DFT results

With HSE06 hybrid DFT, we obtain for SiGe in P3m1, #156 a calculated Eg of 1.04 eV. In the lab, Si0.5Ge0.5 (alloy, amorphous) shows an optical gap of 1.43 eV (film, hydrogenated a-Si,Ge:H, about 50 at.% Ge, magnetron sputtered, Tauc plot).
Calculations on Pt2MnGa in Fm-3m with r2SCAN meta-GGA yield an electronic DOS in a window of about ±0.2 eV centered on the Fermi energy of 0.451 states/eV per atom, a Fermi-surface average of vF of 7.494 10⁵ m/s, a spin polarisation near the Fermi level of -17.73 % and a max. atomic spin moment ms of 4.038 Bohr magnetons.
Calculations on In2AlSb3 in P3m1 with PBE+D3 yield a V/N of 33.9 Å³ per atom.
With PET-OMat-S (machine-learned potential), we obtain for Al3GaP2As2 in Pm, #6 (under biaxial strain of +2% in the (001) plane) a V/N of 22.8 Å³ per atom.
With r2SCAN+rVV10, we obtain for Ta2SiGe in Immm, #71 (remark: doubtful: it includes the strain energy of another functional's geometry) a ΔHf of -0.14 eV/atom.
Calculations on W2GeSi3 in Cmmm, #65 (ε = -3% along [100], all other strain components zero) with DFT (PBEsol) yield a softest optical mode frequency at q = 0 (negative if unstable) of 125.0 cm^-1.
Calculations on Nb2Zr2HfN5 in Cm, #8 with DFT (PBEsol) yield a V/N of 11.2 Å³ per atom.
With MACE-MPA-0 (machine-learned potential), we obtain for AgRu in Cmmm, #65 a V/N of 15.9 Å³ per atom.
With HSE06 hybrid DFT, we obtain for a nanosheet of ZrSeTe a calculated Eg of 0.97 eV.
With RPBE, we obtain for a nanosheet of WTaTe4 a workfunction of 4.78 eV.
Calculations on AgLiGeS3 in P2_1, #4 with PET-MAD-S 1.6 (machine-learned potential) yield a ΔHf of -0.69 eV/atom.
Calculations on TiSnPb2O6 in I4mm, #107 with PBEsol+U yield a CBM effective mass of 0.32 m0.
With GLLB-SC, we obtain for Ba2SnTiO6 in P4/mmm (+3% biaxial strain in the (001) plane) a calculated lowest direct bandgap of 4.046 eV.
With rSCAN, we obtain for sylvanite (AgAuTe4) (+1.5% axial strain in the [010] direction) a calculated Eg of 0.00 eV. When unstrained AgAuTe4 (P2/c) is measured, the band gap is 0 eV (metallic, no gap).
With DFT (PBE), we obtain for Sn2SSe in P4/mmm, #123 (+1.6% axial strain in the [100] direction) a calculated Eg of 0.00 eV.
Calculations on Mo2Ru in I4/mmm, #139 with DFT (PBEsol) yield an electronic DOS in a window of about ±0.2 eV centered on the Fermi energy of 0.766 states/eV per atom and a Fermi-surface average of vF of 6.122 10⁵ m/s.